| Crystal | Space group | measured | Method | Cell volume per atom [Å^3/atom] |
|---|---|---|---|---|
| MgCdPb2O4 | I4mm | - | r²SCAN+rVV10 | 17.5 |
| MgAl2 | Cmcm | - | PET-MAD-S 1.6 (machine-learned potential) | 17.8 |
| cristobalite-like BAsO4 | - | volume 11.26 Å³/atom (diffraction) | SevenNet-0+D3(BJ) (machine-learned potential) | 11.7 |
| rhombohedral CdHgSTe | R3m | - | PET-OMat-S (machine-learned potential) | 31.6 |
| L12 PdAu3 | Pm-3m | - | r²SCAN | 16.9 |
| Na2BrCl | P4/mmm | - | PBE | 25.3 |
| monoclinic AlB2N3 | Cm | - | PBE | 9.1 |
| hexagonal MoP | P-6m2 | volume 14.35 Å³/atom (diffraction) | PBE | 14.5 |
| triclinic Li4H4SeSO10 | P1 | - | MACE-MPA-0 (machine-learned potential) | 11.6 |
| HfTiN2 | P4/mmm | - | PBE | 10.8 |
| hexagonal Sr2Cl3I | P-6m2 | - | LDA | 40.0 |
| PdPtAs4 | P21/c | - | PBEsol | 17.9 |